| Compound | Symmetry | System | Functional | Remark | Result | measured |
|---|---|---|---|---|---|---|
| Y₆WO₁₂ | No. 148 | uniaxially strained by +2% along [0001] | HSE | - | cell volume per atom 13.6 Å3/atom | unstrained Y6WO12 (R-3): volume = 13.48 Å³/atom (diffraction) |
| NaInCr₂O₈ | No. 12 | - | HSE | - | cell volume per atom 14.7 Å3/atom | - |
| cesium tetrafluoroarsenate(III) | No. 5 | - | SCAN+rVV10 | doubtful | harmonic average of the effective mass of holes over crystal directions 5.659 m₀ | - |
| Ba2PbTe3 | P-3m1 | +2% biaxial strain in the (0001) plane, other dimensions held | TPSS | - | electron effective mass m* 0.27 m₀ | - |
| Sc₂AuAg | No. 51 | - | PET-OMAD-S (machine-learned potential) | without LO-TO splitting | maximum zone-center phonon frequency (no LO-TO splitting) 216 cm^-1 | - |
| L21 TiFe₂Ga | - | +0.75% (001) biaxial strain | r²SCAN | doubtful | cell volume per atom 13.3 Å3/atom | unstrained TiFe2Ga (Fm-3m): volume = 12.54 Å³/atom (diffraction) |
| ZnPbTi₄N₂ | No. 187 | +0.8% (0001) biaxial strain | GGA-PBEsol | - | cell volume per atom 13.9 Å3/atom | - |
| Ba₂Au₆Tl₅Pb | No. 6 | - | GGA-PBEsol | - | cell volume per atom 25.4 Å3/atom | - |
| Hg3Zn3S4Se2 | P3m1 | +1.5% uniaxial strain along [11-20] | Stillinger-Weber (force field) | - | cell volume per atom 23.5 Å3/atom | - |
| RhNi₆Au | No. 123 | - | SOGGA | doubtful: it includes the strain energy of another functional's geometry | enthalpy of formation 0.05 eV per atom | - |
| TaWCu₂Rh₂ | No. 44 | - | GGA-PBEsol | without LO-TO splitting | maximum zone-center phonon frequency (no LO-TO splitting) 399 cm^-1 | - |
| Ca₃GeO | No. 74 | uniaxially strained by -1% along [100] | r²SCAN | - | strain-induced change in total energy 0.839 meV per atom; applied uniaxial stress (σ > 0 for tension) -1.298 GPa | - |